First-principles data

We ran PBEsol on rhombohedral GeSe [R3m] (+2% biaxial strain in the (0001) plane, other dimensions held) and found that its lowest optical phonon at the zone centre (negative if imaginary) is 45.22 cm⁻¹.

We ran PBEsol on Mg3CdS4 [P-43m] (-1.5% biaxial strain in the (111) plane) (remark: without LO-TO splitting) and found that its highest zone-center phonon is 353 cm⁻¹.

When CSi3 [R3m] is calculated with PET-MAD-S 1.6 (machine-learned potential), the lowest optical phonon at the zone centre (negative if imaginary) is 164.3 cm⁻¹.

We ran SevenNet-l3i5+D3(BJ) (machine-learned potential) on Ga4TeSeS2 [P3m1] and found that its formation energy is -0.53 eV per atom.

When InGaN2 [P-4m2] (+1.5% uniaxial strain along [001]) is calculated with GW (G₀W₀@PBE), the calculated smallest direct gap is 0.841 eV. Experiment gives In0.5Ga0.5N (alloy, wurtzite, P63mc) a band gap of 1.75 eV (film, 295 K, optical absorption).

We ran PBEsol+D3 on SrMgSe2 [R-3m] (-0.75% biaxial strain in the (0001) plane) (remark: without LO-TO splitting) and found that its highest zone-center phonon is 269 cm⁻¹.

When rhombohedral antimony (-1% biaxial strain in the (0001) plane) is calculated with LDA, the volume is 29.4 Å³ per atom. Experimentally, unstrained Sb (R-3m) has a volume of 29.96 Å³/atom (4 K, diffraction).

When P2TaNbO8 [Pm] is calculated with PBEsol (remark: doubtful), the hole mass (harmonic mean over directions) is 3.944 m_e.